First-principles data

Li3PtH4 in P-3m1 was studied in r2SCAN, where its V/N equals 8 Å3/atom.
NbMoTe2I2 in Imm2 was studied in r2SCAN+rVV10, where its V/N equals 28 Å3/atom.
Within r2SCAN, Cr1 P2 in I4/mcm (non-spin-polarized) is found to have a V/N of 13 Å3/atom.
Within r2SCAN+rVV10, vacancy-ordered double perovskite Rb2TeCl6 in Fm-3m is found to have a V/N of 29 Å3/atom. As measured, it has a volume of 29.77 Å³/atom (diffraction).
Within r2SCAN+rVV10, B1 F4 Na1 in P6_222 is found to have a V/N of 13 Å3/atom. Measurements on B1 F4 Na1 (Cmcm) find a volume of 12.11 Å³/atom (diffraction).
Ge2SiO6 in P312 was studied in r2SCAN+rVV10, where its V/N equals 9 Å3/atom.
Y2VO4(PO4) in I-4m2 was studied in r2SCAN, where its V/N equals 13 Å3/atom.
Ge1 La1 Pd1 in Imm2 was studied in r2SCAN, where its V/N equals 22 Å3/atom.
Ru2 Si2 Sr1 in I4/mmm was studied in r2SCAN, where its V/N equals 18 Å3/atom.
F6 Rb2 Sn1 in Fm-3m was studied in r2SCAN, where its V/N equals 18 Å3/atom.
Within r2SCAN, Rb2LiYBr6 elpasolite in Fm-3m is found to have a V/N of 33 Å3/atom.
Ca1 Mo1 O3 in Imma was studied in PBEsol, where its V/N equals 12 Å3/atom. Measurements on Ca1 Mo1 O3 (Pnma) find a volume of 11.84 Å³/atom (diffraction).
O3 Pb1 Rb2 in Cmc2_1 was studied in r2SCAN+rVV10, where its V/N equals 20 Å3/atom. Experimentally, it has a volume of 20.34 Å³/atom (diffraction).
Within r2SCAN+rVV10, In1 Sn2 Sr1 in I4/mcm is found to have a V/N of 29 Å3/atom.
Within r2SCAN, Hf1 Si1 Ti1 in I4/mmm is found to have a V/N of 17 Å3/atom.
Within r2SCAN+rVV10, Ta4BC3 in Cmcm is found to have a V/N of 11 Å3/atom.